Computed values

CaZn₂ in Imma, #74 by DFT-HSE06 -> elastic stiffness coefficient c33 67.1 GPa, elastic stiffness coefficient c44 22.8 GPa, elastic stiffness coefficient c66 18.3 GPa
CsCl-type TiCo by vdW-DF3-opt2 -> elastic stiffness coefficient c33 246 GPa, elastic stiffness coefficient c44 63.1 GPa, elastic stiffness coefficient c66 63.1 GPa; vs measured: C44 = 68 GPa (rectangular parallelepiped resonance)
rock-salt RbH in Fm-3m by r2SCAN+rVV10 -> ΔHf -0.3 eV atom⁻¹; vs measured: formation enthalpy = -50 kJ/mol (298 K)
GdPd₃ in Pm3̄m, #221 by PBE+D3 -> ΔHf -0.9 eV atom⁻¹; vs measured: formation enthalpy = -319 kJ/mol, or -0.826 eV/atom (powder, direct synthesis calorimetry)
rock-salt YbS in Fm-3m by rev-vdW-DF2 (remark: the same as without the splitting, since it is a metal in rev-vdW-DF2) -> maximum phonon frequency at Γ with the non-analytical term correction 230 cm⁻¹; vs measured: zone-centre LO phonon = 272 cm⁻¹ (300 K)
MnPS₃ (manganese thiophosphate) in C2/m, #12 by BEEF-vdW -> atomic volume 22 Å3/atom
stannite Cu2ZnGeSe4 in I-42m by DFT-PBEsol -> c-axis lattice parameter 11.098 angstrom; vs measured: a = 5.61, c = 11.047 Å (stannite, 300 K)
GdN (gadolinium(III) nitride) in Fm3̄m, #225 by HSEsol -> local spin moment on Gd 6.94 Bohr magnetons; vs measured: GdN (Fm-3m): ordered moment = 7 μB (film, 79.4 nm, for Gd, SQUID saturation magnetisation)